Calculated properties

monoclinic SrLaMgTaO6 [#7] | r²SCAN | bulk modulus K 149 GPa
Ta2N [P-31m] | Eliashberg theory (on r²SCAN's linear response, with PBEsol's spin-orbit correction) | Sommerfeld constant from r2SCAN with any spin-orbit coupling correction included 3.03 mJ/(mol K²) | r2SCAN superconducting critical temperature from the anisotropic Eliashberg equations with any spin–orbit coupling (SOC) correction applied 0.5 K | electron-phonon coupling strength 0.42 | isotropic Eliashberg Tc 0.5 K | intrinsic London penetration depth from r²SCAN, with any correction for spin-orbit coupling 61 nm | ξ_clean 1055 nm
monoclinic Ca2Mn3O8 [#12], temperature: 300 | HSE06 | HSE06-BTE ratio of four-phonon to total scattering for heat-conducting modes at T = 300 K 3.0 % | phonon MFP at 50% of cumulative κL at 300 K from the HSE06 Boltzmann transport equation 59.9 nm
tetragonal Cu2CdSiS4 [#121] | r²SCAN | cell volume per atom 19 Å³/atom; vs lab value: Cu2CdSiS4 (Pmn21): volume = 19.24 Å³/atom (diffraction)
tetragonal Cu2MgSnTe4 [#121] | AMSET without the carriers' screening of phonons (r²SCAN's bands fitted to HSE06's, with spin-orbit coupling) | μh (AMSET, 600 K) 99 cm²/Vs | maximum p-type power factor at 600 K from AMSET 31.3 μW/(cm K²) | S (AMSET, p = 10¹⁹ cm⁻³, T = 600 K) 365 μV K⁻¹ | p-type zT_max at 600 K for an assumed κ_lat 1.04 | second-best-axis μp at 600 K computed with AMSET 96 cm²/Vs | hole POP scattering rate at 600 K (undoped crystal) 30.9 per ps
rhombohedral ZnAl4As4Se [#160] | HSE06 | cell volume per atom 23 Å³/atom
hexagonal ZnTi4N3 [#194] | r²SCAN+DMFT at 600 K with no U on the anions, paramagnetic, from the conductivity under 0.5 eV | DMFT plasma energy from the partial conductivity sum rule with a cutoff of 0.5 eV 3.99 eV
hexagonal Li8TiS6 [#185] | AMSET (on r²SCAN's bands) | μn (photodiode) 1.0 cm²/Vs | hole drift mobility in the photodiode 4.7 cm²/Vs
orthorhombic InSbSe [#62] | r²SCAN+rVV10 | shear modulus G 14 GPa | Young's modulus of elasticity 35 GPa
orthorhombic ordered Mg0.5Hg0.5Se [#31] | r²SCAN with independent particles and HSE06's gap, where absorption reaches 1 per μm (remark: by direct transitions alone, 0.13 eV above the indirect gap) | photon energy at which the absorption coefficient reaches 1 μm⁻¹ 1.43 eV
Zr4AlN2 [Cmcm] | r²SCAN | E_form -1.3 eV per atom
Ge2Se3 [P-3m1] | GGA-PBEsol | 300 K nanowire resistivity for a square cross section 8 nm on a side 57.8 μΩ·cm
orthorhombic V3GeC [#63] | r²SCAN | shear modulus G 106 GPa | Young's modulus of elasticity 272 GPa
hexagonal CaZnOSe [#186] | r²SCAN | high-frequency dielectric constant ε∞ 4.90 | lowest optical phonon frequency ω_opt(Γ) 56 cm^-1 | highest Γ-point phonon frequency including LO–TO splitting 602 cm^-1 | average frequency ω_avg of the polar lattice vibrations 188 cm^-1
CaMoN3 [C2/m] | G0W0 with spin-orbit coupling | calculated band gap 1.7 eV
orthorhombic CaCr2O(PO4)2 [#62] | r²SCAN+U | density ρ 3.57 g/cm^3 | E_hull (compound itself excluded from the hull) -8 meV atom⁻¹